LAK predicts that trigonal ordered Sn0.5Ge0.25Si0.25 (P3m1, #156) (biaxial ε_∥ = +0.75%, (0001) plane) has an energy relative to the unstrained cell of 1.281 meV/atom and a mean in-plane stress, positive in tension of 0.959 GPa.
PET-OMat-S (machine-learned potential) predicts that cubic TiS2 (Fm-3m, #225) has a volume of 17.7 Å³/atom. Experimentally, TiS2 (C2/m) has a volume of 39.12 Å³/atom (diffraction).
r2SCAN meta-GGA gives tetragonal CuZnCeO4 (I4mm, #107) a formation energy of -2.06 eV/atom.
PW91 predicts that hexagonal MoTiTe4 (P-6m2, #187) has a density of states within about 0.2 eV of the Fermi level of 0.332 states/eV per atom.
DFT-LDA gives orthorhombic Zn6SnO7 (Imm2, #44) a formation energy of -1.73 eV/atom.
rSCAN predicts that cubic RuSi2 (Fm-3m, #225) (constrained to the CoSi2 lattice) has a density of states within about 0.2 eV of the Fermi level of 0.558 states/eV per atom and a mean Fermi velocity of 6.809 10⁵ m/s.
DFT (PBE) predicts that tetragonal TiZrHf2Ba4O12 (I4mm, #107) (uniaxial [100] strain of -0.5%) has a theoretical smallest direct gap of 2.719 eV.
MACE-MPA-0+D3(BJ) (machine-learned potential) gives Sc2O3 (R-3c) (at 15 GPa) a volume of 10.8 Å³/atom. When Sc2O3 (Ia-3) at ambient pressure is measured, the volume is 11.96 Å³/atom (diffraction).